First-principles data

crystal, symmetry, case, theory, V/N [Å³ per atom], observed
orthorhombic bismuth indium sulfide BiInS2, Pnma, no spin, r2SCAN+rVV10, 26.9, -
monoclinic Pt13As2S24, C2/m, -, r2SCAN meta-GGA, 20.3, -
tetragonal strontium bismuth fluoride Sr3BiF4, P4/mmm, -, r2SCAN meta-GGA, 21.0, -
Li3LaTi2Ta2O12, Pn-3, -, HSE06 hybrid DFT, 10.7, -
cubic In2GeCl6, Fm-3m, -, r2SCAN+rVV10, 24.9, -
monoclinic cesium gallium selenide CsGaSe2, C2/c, -, HSE06 hybrid DFT, 36.0, -
orthorhombic lanthanum aluminum nitride LaAlN2, P212121, -, r2SCAN meta-GGA, 14.7, -
orthorhombic GeSe, Cmcm, -, rev-vdW-DF2, 23.0, GeSe (Pnma): volume 22.57 Å³/atom (diffraction)